DFT results

| Crystal | Symmetry | Case | Method | Remark | Result | experimental value |
|---|---|---|---|---|---|---|
| LaNi3Cu2 | P6/mmm, #191 | - | DFT-r2SCAN | - | a-axis length 5.045 Å; cell parameter along the c axis 3.931 Å; density 8.470 g/cm3; mean nearest-neighbour distance 2.524 Å; mean bond length at the La site for 18-fold coordination 3.103 Å | - |
| CaGa2B2O7 | R32 | at 2 GPa | DFT-r2SCAN | - | a-axis length 4.823 Å; cell parameter along the c axis 24.10 Å; density 3.213 g/cm3; mean nearest-neighbour distance 1.542 Å; average distance from the Ga site to its 4 nearest neighbors 1.825 Å | - |
| HfSnPtSe6 | R3, #146 | - | r2SCAN+D3(BJ) | - | a-axis length 6.474 Å; cell parameter along the c axis 18.48 Å; density 7.176 g/cm3; mean nearest-neighbour distance 2.567 Å; d_min(Hf–first shell) 2.682 Å; d_max from Hf to its first coordination shell 2.692 Å | - |
| rock salt scandium monosulphide | - | - | DFT-r2SCAN | - | a-axis length 5.209 Å; density 3.619 g/cm3; mean nearest-neighbour distance 2.605 Å; mean bond length at the Sc site for 6-fold coordination 2.605 Å | a = 5.192 Å (Guinier powder X-ray diffraction), density = 3.66 g/cm³ (NaCl type, 298 K) |
| TiRhAg2 | I4/mmm, #139 | at 1.5 GPa | DFT-r2SCAN | - | a-axis length 3.738 Å; cell parameter along the c axis 8.875 Å; density 9.816 g/cm3; mean nearest-neighbour distance 2.643 Å; d_min(Ag–first shell) 2.643 Å; d_max from Ag to its first coordination shell 2.901 Å | - |
| HgZnSSe | R3m, #160 | -1% biaxial strain in the (0001) plane | DFT-r2SCAN | - | a-axis length 4.029 Å; cell parameter along the c axis 40.97 Å; density 6.522 g/cm3; mean nearest-neighbour distance 2.462 Å; d_min(Hg–first shell) 2.502 Å; d_max from Hg to its first coordination shell 2.625 Å | - |
| Mg3Cd3SeTe5 | P3m1, #156 | - | DFT-r2SCAN | - | a-axis length 4.550 Å; cell parameter along the c axis 22.29 Å; density 4.684 g/cm3; mean nearest-neighbour distance 2.769 Å | - |
| SiC | I212121 | at 10 GPa | DFT-r2SCAN | - | a-axis length 4.295 Å; lattice constant b 4.402 Å; cell parameter along the c axis 8.854 Å; density 3.182 g/cm3; mean nearest-neighbour distance 1.770 Å; d_min(C–first shell) 1.600 Å | SiC (6H, P63mc) at ambient pressure: density = 3.21 g/cm³ (calculated from cell, X-ray) |
| 2H-tin(IV) sulfide | P-3m1, #164 | - | r2SCAN+D3(BJ) | - | a-axis length 3.658 Å; cell parameter along the c axis 5.944 Å; density 4.407 g/cm3; mean nearest-neighbour distance 2.569 Å; d_min(S–first shell) 2.569 Å; d_max from S to its first coordination shell 2.569 Å | a = 3.649, c = 5.902 Å (single crystal, grown by chlorine vapor transport, 730-680 C, X-ray diffraction), density = 4.5 g/cm³ (berndtite, synthetic) |
| zinc blende aluminium phosphide | - | -1.5% biaxial strain in the (111) plane | DFT-r2SCAN | - | a-axis length 5.439 Å; density 2.394 g/cm3; mean nearest-neighbour distance 2.350 Å; d_min(Al–first shell) 2.350 Å; d_max from Al to its first coordination shell 2.369 Å; out-of-plane strain ε_⊥ for the (111) orientation 0.788 % | unstrained AlP (cubic, F-43m): density = 2.4 g/cm³ (300 K); unstrained AlP (sphalerite, F-43m): a = 5.451 Å (298 K) |
| Al5N2P3 | R3m, #160 | - | DFT-r2SCAN | - | a-axis length 3.552 Å; cell parameter along the c axis 44.31 Å; density 2.632 g/cm3; mean nearest-neighbour distance 2.088 Å | - |
| CaCo2SiGe | Fmm2, #42 | - | DFT-r2SCAN | - | a-axis length 5.511 Å; lattice constant b 5.512 Å; cell parameter along the c axis 10.09 Å; density 5.603 g/cm3; mean nearest-neighbour distance 2.417 Å; mean bond length at the Ge site for 4-fold coordination 2.322 Å | - |
| TlInZnSiTe4 | I222, #23 | +1.5% uniaxial strain along [100] | DFT-HSE06 | - | a-axis length 6.898 Å; lattice constant b 8.475 Å; cell parameter along the c axis 8.529 Å; density 6.149 g/cm3; mean nearest-neighbour distance 2.783 Å; d_min(Zn–first shell) 2.704 Å | - |
| RbMgBiCl6 | P312, #149 | - | DFT-r2SCAN | - | a-axis length 6.826 Å; cell parameter along the c axis 7.224 Å; density 3.027 g/cm3; mean nearest-neighbour distance 2.632 Å | - |
| NiB (nickel monoboride) | P2_1/m, #11 | - | DFT-r2SCAN | - | a-axis length 2.919 Å; lattice constant b 2.962 Å; cell parameter along the c axis 3.934 Å; density 7.308 g/cm3; mean nearest-neighbour distance 1.934 Å; mean bond length at the Ni site for 7-fold coordination 2.143 Å | NiB (CrB type, Cmcm): density = 7.13 g/cm³ |
| InGaN2 | I-42d, #122 | - | DFT-r2SCAN | - | a-axis length 4.777 Å; cell parameter along the c axis 9.380 Å; density 6.596 g/cm3; mean nearest-neighbour distance 2.011 Å | - |
| ScAgO2 | P6_3/mmc, #194 | -1% biaxial strain in the (0001) plane | DFT-PBEsol | - | a-axis length 3.157 Å; cell parameter along the c axis 12.36 Å; density 5.753 g/cm3; mean nearest-neighbour distance 2.067 Å; d_min(O–first shell) 2.058 Å; d_max from O to its first coordination shell 2.094 Å | - |
| PF5 (phosphorus(V) fluoride) | P6_3/mmc, #194 | at 1 GPa | HSE06+D3 | - | a-axis length 5.420 Å; cell parameter along the c axis 5.987 Å; density 2.747 g/cm3; mean nearest-neighbour distance 1.551 Å; d_min(F–first shell) 1.533 Å; d_max from F to its first coordination shell 1.587 Å | PF5 (hexagonal, P63/mmc) at ambient pressure: a = 5.563, c = 6.176 Å (frozen solid) |
| GeTe2 (germanium ditelluride) | P2_1/c, #14 | at 3 GPa | r2SCAN+D3(BJ) | - | a-axis length 6.763 Å; lattice constant b 8.005 Å; cell parameter along the c axis 6.794 Å; density 6.248 g/cm3; mean nearest-neighbour distance 2.597 Å; d_min(Ge–first shell) 2.595 Å | - |
| Cd2Hg2SeS2Te | Pm, #6 | +1% uniaxial strain along [010] | DFT-r2SCAN | - | a-axis length 7.065 Å; lattice constant b 4.386 Å; cell parameter along the c axis 7.452 Å; density 6.447 g/cm3; mean nearest-neighbour distance 2.613 Å; d_min(Te–first shell) 2.790 Å | - |
| monoclinic Cu2SiS3 | Cc | +3% biaxial strain in the (001) plane | DFT-r2SCAN | - | a-axis length 6.497 Å; lattice constant b 11.44 Å; cell parameter along the c axis 6.202 Å; density 3.835 g/cm3; mean nearest-neighbour distance 2.196 Å; d_min(Si–first shell) 2.116 Å | Cu2SiS3 (low-temperature form, Cc): a = 5.29, c = 10.156 Å (298 K, on the paper's own axes); unstrained Cu2SiS3 (low-temperature, Cc): density = 3.63 g/cm³ |
| Rb2ThSnS4 | P2/m, #10 | - | DFT-HSE06 | - | a-axis length 7.397 Å; lattice constant b 4.238 Å; cell parameter along the c axis 7.963 Å; density 4.533 g/cm3; mean nearest-neighbour distance 2.947 Å; conventional-cell β 107.5 ° | - |
| RuCuBi2O6 | R3, #146 | at 4 GPa | DFT-PBEsol | not the ground state | a-axis length 5.602 Å; density 9.454 g/cm3; mean nearest-neighbour distance 2.053 Å; d_min(Ru–first shell) 1.961 Å; volumetric change -8.876 % | - |
| BeZn4Se5 | I-4m2, #119 | - | DFT-r2SCAN | - | a-axis length 3.926 Å; cell parameter along the c axis 27.99 Å; density 5.121 g/cm3; mean nearest-neighbour distance 2.397 Å | - |